First-principles data

Q: What does DFT (PBEsol) give for MnSiN2 [Pna21]?
A: The hole mass (harmonic mean over directions) is 1.205 m_e and the largest spin moment on one atom is 3.469 μB.

Task: estimate the DFT-LDA result for Al4PN3 [#215] (remark: without LO-TO splitting).
Answer: top optical phonon 591 cm-1

Task: estimate the PET-MAD-S 1.6 (machine-learned potential) result for CaF2-type nickel disilicide (1.5 GPa) (remark: without LO-TO splitting).
Answer: top optical phonon 335 cm-1

Task: estimate the PBE+D3(BJ) result for demicheleite-(Br) (bismuth sulfobromide) [#62] (ε_[001] = +1.2%, uniaxial).
Answer: mean electron mass 0.39 m_e

Q: What does DFT (PBEsol) give for Pt2GeSi [#26] (ε_[100] = -1.6%, uniaxial)?
A: The longest distance from Pt to its first shell of neighbours is 2.960 Å and the mean transverse strain is 0.606 %.

Q: What does DFT (PBE) give for BeCd2ZnSe4 [#6] ((100) biaxial strain, ε = +1.5%)?
A: The hole mass (harmonic mean over directions) is 0.278 m_e, the energy relative to the unstrained cell is 2.920 meV/atom and the mean in-plane stress, positive in tension is 1.320 GPa.

Q: What does DFT (PBE) give for a nanosheet of HfZrP2Br2 (with the lattice vectors of HfZrAs2Br2)?
A: The work function is 5.11 eV.

Q: What does DFT (PBE) give for GeSi3O8 [#12] (with the lattice vectors of SnSi3O8)?
A: The mean distance to the nearest neighbour is 1.831 Å and the mean distance from the Ge site to its 6 nearest neighbours is 1.942 Å.

Task: estimate the revPBE result for CoNiPCl [#156].
Answer: net moment 0.49 μB/atom

Experimentally, Pd (Fm-3m) has a volume of 14.75 Å³/atom (diffraction).
Task: estimate the DFT (PBEsol) result for palladium.
Answer: volume 14.5 Å³/atom

Q: What does PBE+D3(BJ) give for Mo2S3Se [#156]?
A: The volume is 17.8 Å³/atom.

Q: What does MACE-MPA-0 (machine-learned potential) give for a nanosheet of vanadium(III) bromide (isotropic in-plane strain of +1.5%)?
A: The energy relative to the unstrained cell is 2.142 meV/atom and the mean in-plane stress, positive in tension is 0.469 N/m.

Task: estimate the HSE06@PBE result for CdSnGe2O7 [#5] (ε_[100] = +2%, uniaxial).
Answer: calculated smallest direct gap 3.814 eV

Q: What does MACE-MPA-0 (machine-learned potential) give for In5GaSbAs5 [P3m1] (remark: without LO-TO splitting)?
A: The top optical phonon is 227 cm-1.

Q: What does r2SCAN+D3(BJ) give for InGa4AlP6 [#146] ((0001) biaxial strain, ε = -1%) (remark: without LO-TO splitting)?
A: The top optical phonon is 460 cm-1.

Task: estimate the revPBE result for Mn2FeCo [Immm].
Answer: net moment 1.63 μB/atom